Simulation summary

r²SCAN+D3(BJ)-ATM predicts that trigonal SrV2PdO8 [P-3] has an average volume per atom of 13.1 Å³/atom.
PET-OMAD-S+D3(BJ) (machine-learned potential) gives monoclinic YSc3S6 [Cm] an average volume per atom of 20.5 Å³/atom.
DFT (LDA) predicts that rhombohedral KGeP [R3m] has an average volume per atom of 24.1 Å³/atom.
DFT-HSE06 gives CaEuPdPtGe6 [Amm2] an average volume per atom of 20.1 Å³/atom.
DFT (LDA) gives monoclinic Sc3BiSbTe [C2/c] an average volume per atom of 24.3 Å³/atom.
r²SCAN+rVV10 predicts that monoclinic CaMnS2O8 [C2/m] has an average volume per atom of 12.6 Å³/atom.
DFT-PBEsol gives tetragonal ordered In0.5Al0.5Sb [P-4m2] ((001) in-plane biaxial strain of -0.8%) an average volume per atom of 31.6 Å³/atom.
vdW-DF2 gives SnGe3 [R3m] (+0.5% biaxial strain in the (0001) plane) an average volume per atom of 30.2 Å³/atom.
r²SCAN+SOC predicts that orthorhombic V2Rh3 [Immm] (external pressure of 12 GPa) has an average volume per atom of 13.0 Å³/atom.
DFT (LDA) predicts that trigonal MgLaNi2As2 [P-3m1] has an average volume per atom of 16.5 Å³/atom.
DFT-HSE06 gives orthorhombic BaSrZnAs2 [Cmc21] an average volume per atom of 29.0 Å³/atom.
DFT-HSE06 gives tetragonal HfRuPdGa [I-4m2] an average volume per atom of 15.6 Å³/atom.
PBEsol+D3(BJ) gives MgLaCuP2 [P3m1] (-2.4% biaxial strain in the (11-20) plane) an average volume per atom of 18.8 Å³/atom.
DFT-HSE06 predicts that omega-titanium (ε_[0001] = -1.5%, uniaxial) has an average volume per atom of 16.7 Å³/atom. When unstrained Ti (P63/mmc) is measured, the volume is 17.66 Å³/atom (diffraction).
DFT-PBEsol predicts that tetragonal YSc3Pd4 [P4/mmm] has an average volume per atom of 18.3 Å³/atom.
MACE-MPA-0 (machine-learned potential) predicts that cubic MgPd2 [Fd-3m] has an average volume per atom of 17.3 Å³/atom.
PET-OMat-S+D3(BJ) (machine-learned potential) gives Rb2PbCd2Se4 [C2/m] (+3% uniaxial strain along [010]) an average volume per atom of 31.1 Å³/atom.
PET-MAD-S 1.6 (machine-learned potential) gives monoclinic ordered Ta0.5Nb0.5Mo5 [C2/m] an average volume per atom of 16.1 Å³/atom.
DFT-PBEsol predicts that PdAg5 [Cmmm] (+2.4% biaxial strain in the (100) plane) has an average volume per atom of 16.4 Å³/atom.
r²SCAN+SOC predicts that monoclinic Pt4Au [C2/m] has an average volume per atom of 15.7 Å³/atom.
DFT-PBEsol gives open-framework Si (Si24) [Cmcm] an average volume per atom of 21.6 Å³/atom. In experiments on Si (Fd-3m), the volume is 20.02 Å³/atom (diffraction).
PET-OMAD-S (machine-learned potential) predicts that cubic ScRhCuZn [F-43m] has an average volume per atom of 14.4 Å³/atom.
MS0 predicts that orthorhombic Sc2SSe2 [Immm] has an average volume per atom of 23.8 Å³/atom.
DFT-PBEsol gives orthorhombic BaAg2SiSe2S2 [Fmm2] an average volume per atom of 23.7 Å³/atom.